DFT results

Q: What does r²SCAN+rVV10 give for the P(O) defect in rhombohedral BaB2PbO6 (R-3) (substitution level 1/24)?
A: The net spin magnetic moment per cell is 1 μ_B and the largest local spin magnetic moment μ_spin is 0.330 μ_B.

Q: What does DFT (LDA) give for monoclinic K2Hg2SO3Cl4 (P2_1/m)?
A: The computed largest energy gap near the Fermi level is 2.054 eV and the computed E_LUMO − E_HOMO is 2.054 eV.

Q: What does DFT (LDA) give for the Al(Sn) defect in hexagonal Hf4SnC2Bi (P-6m2) (substitution level 1/4) (remark: doubtful: it includes the strain energy of another functional's geometry)?
A: The ΔE_sub is 0.4 eV.

Task: estimate the DFT-PBEsol result for the Ta(Co) defect in B2 cobalt monosilicide (substitution level 1/16) (remark: doubtful).
Answer: ΔE_sub 1.5 eV

Q: What does DFT (r2SCAN) give for monoclinic Zr2TiS6 (C2/m)?
A: The computed electronic band gap is 0.8 eV.

Q: What does DFT-PBEsol give for the (110) surface of ZrTiFe2 (P4/mmm) (4.3 Å film)?
A: The net magnetic moment μ is 0.4 μB per atom.

Q: What does hybrid DFT (HSE06) give for the As(N) defect in chalcopyrite-type CuPN2 (substitution level 1/20) (remark: doubtful: two programs disagree under PBEsol)?
A: The ΔE_sub is 3.4 eV.

Task: estimate the HSE12 result for C substituting for Se (site 1 of 4) in 4Hc-TaSe2 (P63mc) (1 in 24).
Answer: density of states within about 0.4 eV of the Fermi energy 0.473 states/eV per atom

Task: estimate the DFT-PBEsol result for the Al(Ga) defect (8-fold site) in tetragonal Ca2Au4AgGa3 (P-4m2) (doped with 8.33% aluminum).
Answer: density of states within about 0.4 eV of the Fermi energy 0.418 states/eV per atom

Q: What does DFT (r2SCAN) give for a substitutional vanadium impurity at the Cu site in wurtzstannite CZGeS (substitution level 1/8)?
A: The net spin magnetic moment per cell is 3.926 μ_B and the largest local spin magnetic moment μ_spin is 2.479 μ_B.

Q: What does hybrid DFT (HSE06) give for orthorhombic strontium hafnium oxide (Pnma)?
A: The computed largest energy gap near the Fermi level is 5.862 eV and the computed E_LUMO − E_HOMO is 5.862 eV.
As measured, SrHfO3 (Pnma) has a band gap of 6.1 eV (film, spectroscopic ellipsometry).

Task: estimate the DFT (r2SCAN) result for V substituting for Nb in a sheet of NbS2 (1 in 12) (remark: doubtful: it includes the strain energy of another functional's geometry).
Answer: ΔE_sub 0.4 eV